[PBE+D3(BJ)] TaMoSe2Te2 [P3m1]: computed band gap = 0.00 eV
[PBEsol] RbAu3PI [P3m1, No. 156], +3% shear deformation between [11-20] and [0001] (remark: doubtful: the gap is so narrow that the bands may be crossed or inverted): computed band gap = 0.07 eV
[HSE06@PBE] LiSbO2 [P3m1]: computed band gap = 1.92 eV
[r²SCAN] NaP2BiSe6 [P2_1, No. 4]: computed band gap = 1.97 eV
[PBEsol] ordered Si0.125Ge0.875 [P-43m, No. 215]: computed band gap = 0.17 eV
[rev-vdW-DF2] CdTeMoO6 [P-42_1m, No. 113], (001) biaxial strain, ε∥ = +2.4%, ε⊥ = 0: computed band gap = 3.06 eV; vs experiment: unstrained CdTeMoO6 (tetragonal, P-421m): band gap = 3.59 eV
[HSE06@PBE] NaBiS2 [R-3m, No. 166], under biaxial strain of -0.8% in the (0001) plane: computed band gap = 2.17 eV; vs experiment: NaBiS2 (alloy, Fm-3m): band gap = 1.4 eV (nanostructure, optical absorption)
[LDA] Ta2O5 [Cmmm], -3.6% biaxial strain in the (001) plane: computed band gap = 2.02 eV; vs experiment: unstrained Ta2O5 (phase not stated): band gap = 3.9 eV
[PBEsol] BiSb5Se3Te6, free-standing 2D crystal, uniaxial strain of -0.75% parallel to the shortest primitive vector (remark: doubtful: the k-points may have missed a band edge, or a crossing of bands): computed band gap = 0.63 eV
[PBEsol] TaNbCo6 [P-6m2], +3.6% uniaxial strain along [1-100], other dimensions held: computed band gap = 0.00 eV
[HSE03] HfSnSe4, free-standing 2D crystal (remark: doubtful: the step to a band edge, which was taken from another method's bands, may not hold here): computed band gap = 0.00 eV
[GFN1-xTB (tight binding)] Ge3Si2C7 [Cm, No. 8], under biaxial strain of +2.4% in the (100) plane: computed band gap = 0.00 eV
[revPBE+D3(BJ)] AuHg3 [Pm-3m, No. 221]: computed band gap = 0.00 eV
[r²SCAN] ScCl [R-3m, No. 166], at the lattice parameters of YCl: computed band gap = 0.00 eV
[PBE+D3(BJ)] W2TiReS8 [P3m1, No. 156], ε_[11-20] = +2%, uniaxial: computed band gap = 0.00 eV
[LDA] TiCoNiSi6 [P3m1], +2% uniaxial strain along [1-100]: computed band gap = 0.00 eV
[HSE06@PBE] SnSi5C6 [P31m]: computed band gap = 3.35 eV
[HSEsol] Pb2SnTiO6 [Pmm2], +2.25% shear strain between [100] and [010]: computed band gap = 3.00 eV
[PBE0@PBE] HfSnTe4 [I-4, No. 82]: computed band gap = 1.56 eV
[r²SCAN] Zr2Si [I4/mcm, No. 140], under biaxial strain of +4.5% in the (001) plane: computed band gap = 0.00 eV; vs experiment: unstrained Zr2Si (tetragonal, I4/mcm): band gap = 0 eV (metallic, no gap)
[rSCAN] Sn2SiGe3 [Imm2, No. 44], under biaxial strain of -0.5% in the (001) plane: computed band gap = 0.00 eV
[PBEsol] ordered Ge1.5Si1.5N4 [C2, No. 5], (001) biaxial strain, ε∥ = +1.6%, ε⊥ = 0: computed band gap = 2.63 eV
[B3LYP] Tl3AsS3 [R3m, No. 160]: computed band gap = 1.88 eV
[PBEsol] La2ZnVO6 [P4/mmm, No. 123], at the lattice parameters of Nd2ZnVO6: computed band gap = 0.00 eV